With r2SCAN meta-GGA, we obtain for YPd₄Au₃O₁₂ [Im3̄] an ε′(633 nm) of 5.0 and an imaginary relative permittivity (2nk) at 633 nm of 8.1.

Calculations on MgAg₁₄In [Amm2] with r2SCAN meta-GGA yield a density of states at the Fermi level of 0.32 per eV per atom.

With r2SCAN meta-GGA, we obtain for CaMnOSe [Pnma] a mean Mn spin moment together with the spin it induces in its surroundings of 5 μ_B.

With r2SCAN meta-GGA, we obtain for YNb2O5N [P1] an electron effective mass at 12° from the normal to the bc plane of 6.5 m0, an electron effective mass at 12° from the b axis of 12 m0 and an electron effective mass at 2° from the normal to the ab plane of 30 m0.

With r²SCAN+rVV10, we obtain for Cs₂Te₂ [Pbam] an electron effective mass of 1.30 m0.

With r2SCAN meta-GGA, we obtain for Y5Ga3 [P63/mcm] a bulk modulus (K) of 59.7 GPa.

Calculations on Ti2Ru5B4 [Pbam] with r2SCAN meta-GGA yield a V_zz(Ti) of 5.05 ×10²¹ V/m², a (V_xx − V_yy)/V_zz at the Ti site of 0.35, a magnitude of C_Q(Ti) of 30.2 MHz and a highest ν_NQR(Ti) of 6.38 MHz.

With r²SCAN+rVV10, we obtain for MgInGaTe4 [I-4] an energy spacing of the two uppermost valence bands of 0.00 eV.

With HSE06 hybrid DFT, we obtain for C2H8Li2N10O3 [P-1] a computed band gap of 5.2 eV.

With r²SCAN+rVV10, we obtain for NaCdPuCl6 [P-31c] an atomic volume of 27 Å3/atom.

With r2SCAN meta-GGA, we obtain for Sc₄Rh₃Cu [P4/mmm] a shear modulus μ of 58.4 GPa, an elastic modulus (E) of 153 GPa, a Poisson's ratio of 0.31, a theoretical density of 6.87 g/cm3, a bulk modulus (K) of 132 GPa and an elastic anisotropy index Aᵁ of 0.07.

Calculations on C3H2N6O2 [P212121] with r²SCAN+rVV10 yield an electron effective mass m_e* along the a direction of 6.5 m0 and a m_e*[001] of 28 m0.

With r2SCAN meta-GGA, we obtain for FeNb2Se4 [C2/m] a product of resistivity and electron mean free path along the least favourable axis of 125 ×10⁻¹⁶ Ω m².

Calculations on TiMoRh6 [P4/mmm] with r2SCAN meta-GGA yield a 450 nm reflectance of 73 %, a 550 nm reflectance of 70 %, a 633 nm reflectance of 69 % and a 650 nm reflectance of 69 %.

With r2SCAN meta-GGA, we obtain for TiPt₆Cu₅ [Cmmm] a NN Pt–Cu separation of 2.63 Å and a NN Ti–Pt separation of 2.63 Å.

With r²SCAN+U+rVV10, we obtain for K2LiMnCl5 [Cmc21] a spacing between the uppermost valence band and the next one of like spin of 0.00 eV.

Calculations on ZrFePt₂ [I4/mmm] with r2SCAN meta-GGA yield an ε_2^inter(3 eV) of 16 and an ε_2^inter(5 eV) of 10.

With r²SCAN+rVV10, we obtain for KAgY₂Br₈ [P2/m] an energy spacing of the two uppermost valence bands of 0.53 eV.

Calculations on FePTe [P2₁/c] with HSE06 hybrid DFT yield a computed E_g^dir of 1.86 eV, a computed fundamental gap including spin–orbit effects of 1.71 eV and a computed smallest direct gap including spin–orbit coupling (SOC) of 1.85 eV.

With r2SCAN meta-GGA, we obtain for AgCdO₂ [C2/m] a V_zz(Cd) of -6.09 ×10²¹ V/m² and a (V_xx − V_yy)/V_zz at the Cd site of 0.42.

With r²SCAN+U, we obtain for CrF₃ [R3̄c] a shear modulus μ of 46.8 GPa, an elastic modulus (E) of 103 GPa, a Poisson's ratio of 0.11, a theoretical density of 3.90 g/cm3, a bulk modulus (K) of 37.9 GPa and an elastic anisotropy index Aᵁ of 3.2. Measurements on it find a density of 3.8 g/cm³ (288 to 298 K) and a bulk modulus of 29.2 GPa (high-pressure neutron powder diffraction).

With r2SCAN meta-GGA, we obtain for HfNiGa [P6̄2c] an average interband ε₂ between 800 and 2500 nm of 25.

With r2SCAN meta-GGA, we obtain for Mg2Rh5AuB2 [P4/mbm] a free-carrier plasma energy without interband screening of 4.44 eV, a minimum principal-axis bare plasma energy ħω_p,min of 2.35 eV, a first (lowest) plasmon energy of 15.14 eV, a quasi-static Q_LSPR (−ε_1/ε_2) at 633 nm of 0.08, a solar absorptance α_s (opaque) of 40 % and a T_vis of a 10 nm film of 22 %.

Calculations on CsAl₃P₆O₂₀ [Aea2] with r²SCAN shifted to the HSE06 gap yield a direct optical absorption onset E_onset at 1 μm⁻¹ of 8.62 eV, a computed absorption threshold measured from the band-gap energy of 1.14 eV, a direct optical absorption onset E_onset at 10 μm⁻¹ of 9.56 eV, a 589 nm absorption coefficient due to k-conserving transitions of 0.00 per μm and an ideal solar cell efficiency η (thickness L = 0.5 μm, direct absorption) of 0.0 %.

Calculations on Ca2MnRh4P3 [P-4m2] with r2SCAN meta-GGA yield a V_zz(Ca) of 1.00 ×10²¹ V/m², a (V_xx − V_yy)/V_zz at the Ca site of 0.58, a magnitude of C_Q(Ca) of 0.982 MHz, a highest ν_NQR(Ca) of 0.203 MHz, a V_zz(Mn) of 1.54 ×10²¹ V/m² and a (V_xx − V_yy)/V_zz at the Mn site of 0.00.

Calculations on Lu₄Zr₃O₁₂ [P1̄] with r2SCAN meta-GGA yield an elastic stiffness C24 of 2.9 GPa, an elastic stiffness C25 of -9.6 GPa, an elastic stiffness C26 of 8.6 GPa, an elastic stiffness C34 of 23.2 GPa, an elastic stiffness C35 of -2.5 GPa and an elastic stiffness C36 of -12.3 GPa.

With r2SCAN meta-GGA, we obtain for Fe6Ge5 [C2/m] a density of states at the Fermi level of 0.42 per eV per atom.

With r2SCAN meta-GGA, we obtain for CrNi₉In₂ [P4/mmm] an In 5p PDOS per atom integrated over occupied states of 2.5 and a band center ε_5p − E_F of occupied In states of -4.12 eV.

With r2SCAN meta-GGA, we obtain for Nb₃MoRu₂ [Cmmm] an ε_2^inter(0.5 eV) of 75, an ε_2^inter(0.75 eV) of 53, an ε_2^inter(1 eV) of 41, an ε_2^inter(1.25 eV) of 42, an ε_2^inter(1.5 eV) of 41 and an ε_2^inter(2 eV) of 42.

Calculations on CsGaO₂ [Cmce] with r2SCAN meta-GGA yield an electron effective mass m_e* along the a direction of 0.36 m0, an electron effective mass along the b axis of 0.39 m0 and a m_e*[001] of 0.41 m0.

Calculations on CsCd₂InBr₈ [P1̄] with r²SCAN+rVV10 yield a computed E_g^dir of 3.03 eV.

With r2SCAN meta-GGA, we obtain for V₄CrMn [P4/mmm] a magnetic moment per atom of 0.1 μB per atom.